First-principles data

AMSET without the carriers' screening of phonons (r2SCAN's bands fitted to HSE06's, without spin-orbit coupling) run on Cd2GeSiP4 (I-4), temperature: 600, bands: hse06, carriers: holes, doping: 19 finished: AMSET thermopower at 600 K for 10¹⁹ cm⁻³ hole doping = 395 uV/K, maximum p-type power factor at 600 K from AMSET = 29.2 μW/(cm K²), maximum p-type power factor along the best axis at 600 K from AMSET = 29.3 μW/(cm K²), ratio of the maximum p-type power factor along the best axis to the worst-axis power factor at the same carrier concentration (AMSET, 600 K) = 1.0, figure of merit zT at 600 K and optimal hole doping, using an assumed value of κl = 0.86
DFT-r2SCAN run on MgCN2 (R-3m) finished: density = 2.46 g/cc, energy relative to the most stable decomposition products = -317 meV/atom, cohesive energy Ec = 5.48 eV atom⁻¹
DFT-r2SCAN run on Li5ReO5 (C2/m), (001) surface finished: surface energy σ = 0.74 J/m^2
DFT-r2SCAN run on actinium rhodium oxide Ac5Rh2O12 (C2/m) finished: phonon mean free path at 50% cumulative lattice thermal conductivity at room temperature (BTE, r2SCAN) = 60.1 nm, relative weight of four-phonon processes in the scattering of heat-conducting phonons at room temperature (r2SCAN Boltzmann transport) = 3.8 %
r2SCAN+rVV10 run on Al2Ge4O11 (P-1) finished: net spin moment = 0.00 μ_B/atom
DFT-r2SCAN run on cubic SrNbO3, (221) facet finished: surface energy σ = 1.42 J/m^2
DFT-r2SCAN run on cubic HfO2 finished: G = 123 GPa, tensile modulus = 321 GPa; vs measured: HfO2 (P21/c): shear modulus = 109.2 GPa (powder, sonic resonance at room temperature); HfO2 (monoclinic, P21/c): Young's modulus = 240 GPa (298 K)
Boltzmann equation in r2SCAN run on titanium molybdenum nitride TiMoN2 (P63/mmc), temperature: 300, grain: 20 (remark: without scattering by electrons; metallic, and in good metals electrons carry most of the heat; the lattice part leaves out scattering by electrons, so may be too high) finished: average κL at room temperature (BTE, r2SCAN) = 7.12 W/mK, smallest principal value of the lattice thermal conductivity tensor at room temperature from the Boltzmann transport equation with r²SCAN = 5.86 W/mK, max/min LTC anisotropy at room temperature (DFT-r2SCAN + BTE) = 1.32, average lattice thermal conductivity at room temperature for a grain size of 20 nm (r2SCAN) = 4.02 W/mK
DFT-r2SCAN run on thulium chromium carbide Tm2Cr2C3 (C2/m) (remark: 4f moments left out) finished: net spin moment = 0.00 μ_B/atom
r2SCAN+rVV10 run on LaZnPO (P4/nmm) finished: density = 5.84 g/cc, energy relative to the most stable decomposition products = -114 meV/atom, cohesive energy Ec = 5.18 eV atom⁻¹
r2SCAN+rVV10 run on Sb2SeCl (R-3m) finished: net spin moment = 0.00 μ_B/atom
DFT-r2SCAN run on Sc6Ni16Ge7 (Fm-3m) finished: percentage of the positive CTE contribution offset by negative-Grüneisen modes at room temperature (r2SCAN) = 0.00 %, orientationally averaged coefficient of linear thermal expansion αL at room temperature from fully quasiharmonic r²SCAN calculations = 12.0 10⁻⁶/K, estimated high-temperature thermal pressure coefficient (r2SCAN) = 5.42 MPa/K
Boltzmann equation in r2SCAN run on AgIn3As2Se2 (P-4m2) finished: proportion of the phonon thermal conductivity due to interband tunnelling at room temperature in r2SCAN = 3.95 %, mean phonon Γ/ω (r2SCAN, 300 K) = 3.2 %
HSEsol run on Cu2AlBS4 (I-4) finished: ε∞ = 6.19, lowest zone-center optical phonon frequency = 90 1/cm, maximum phonon frequency ω_max at Γ (with NAC) = 679 1/cm
G0W0@r2SCAN run on potassium tin oxide KSnO2 (P21/c) finished: fast impact-ionisation onset E_onset (electrons, G0W0) = 8.04 eV, G0W0 onset of fast hole-initiated impact ionisation = 6.4 eV, G0W0 quasiparticle lifetime of electrons 15 eV above the conduction band minimum = 1.05 fs, calculated G0W0 quasiparticle gap used in the ionisation rate calculation = 4.27 eV
r2SCAN+rVV10 run on rubidium copper bromide RbCuBr2 (Cmcm) finished: volume per atom = 29.2 Å3/atom
a learned potential, Reuss's bound at 300 K, on a structure that the potential relaxed and DFT didn't run on yttrium phosphide YP (Fm-3m) finished: Reuss bulk modulus at room temperature from a machine-learning interatomic potential = 91.7 GPa
r2SCAN+U+rVV10 run on ZrSiO3 (R-3) finished: density = 4.59 g/cc, energy relative to the most stable decomposition products = 443 meV/atom
DFT-r2SCAN run on cochromite (CoCr2O4) finished: bulk modulus = 201 GPa; vs measured: bulk modulus = 209 GPa (powder, synchrotron XRD in diamond anvil cell)
DFT-r2SCAN run on vanadium telluride V3Te (Pm-3n) finished: spectral bandwidth of optical hyperbolicity = 0.00 eV, chroma C* = 1, CIELAB L* = 84, colour coordinate a* = 1, b* color value (+ yellow, − blue) = 0.0, smallest principal plasma frequency ħω_p = 3.78 eV
DFT-r2SCAN run on sodium zinc indium telluride NaZn2InTe4 (I-42m), (101) facet finished: surface energy σ = 0.26 J/m^2
DFT-r2SCAN run on Mg2CdO3 (P-3m1) finished: clamped-ion permittivity ε∞ computed with the r2SCAN functional = 3.78
DFT-r2SCAN run on Sc3As2Se (Immm) finished: volume per atom = 20.4 Å3/atom
DFT-r2SCAN run on zirconium tantalum carbide ZrTa5C5 (C2/m) finished: volume per atom = 12.2 Å3/atom